Simulation summary

According to GGA-PBE, AlCl3 (C2/m) ((001) in-plane biaxial strain of -0.75%) has a calculated E_gap of 5.1 eV.

At the WC level, GeSi5 (P3m1) ((0001) in-plane biaxial strain of +2%) shows a calculated E_gap of 0.3 eV.

Experiment gives SnSe2 (P-3m1) a band gap of 1.31 eV (indirect absorption edge at 5-300 K). At the B3LYP level, 1T-SnSe2 (P-3m1) shows a calculated E_gap of 1.4 eV.

According to GGA-PBE, MnNBr (P-6m2) (remark: not the ground state) has a calculated E_gap of 0.2 eV.

At the GGA-PBEsol level, Ga2AlAs3 (P3m1) (+3% equibiaxial strain in (0001), other strain components zero) shows a calculated E_gap of 0.2 eV.

According to SCAN, RbLiTa2O6 (Pmm2) (uniaxial [100] strain of +2%) has a calculated E_gap of 2.5 eV.

Experiment gives Ga2AlN3 (alloy, P63mc) a band gap of 4.09 eV (film, photoluminescence peak). At the GLLB-SC level, Ga2AlN3 (P3m1) shows a calculated E_gap of 3.6 eV.

According to GW (G0W0 from PBE), HfZr3O8 (P-4m2) has a calculated E_gap of 5.7 eV.

According to GGA-PBEsol, a sheet of Mn4Se3Te (+1.5% uniaxial strain along a shortest lattice vector, other dimensions held) has a calculated E_gap of 0.0 eV.

Experiment gives unstrained SiO2 (phase not stated) a band gap of 9.0 eV (300 K). At the HSE06@PBE level, SiO2 (Pna21) ((001) in-plane biaxial strain of +1.5%) shows a calculated E_gap of 7.3 eV.

In experiments on unstrained Si3N4 (P31c), the optical gap is 5.6 eV (powder, diffuse reflectance edge). According to r²SCAN, α-Si3N4 (P31c) (-3.6% equibiaxial strain in (0001), other strain components zero) has a calculated E_gap of 5.8 eV.

According to PBE0, CaZn2P2 (P-3m1) ((10-10) in-plane biaxial strain of +1.5%) has a calculated E_gap of 2.0 eV.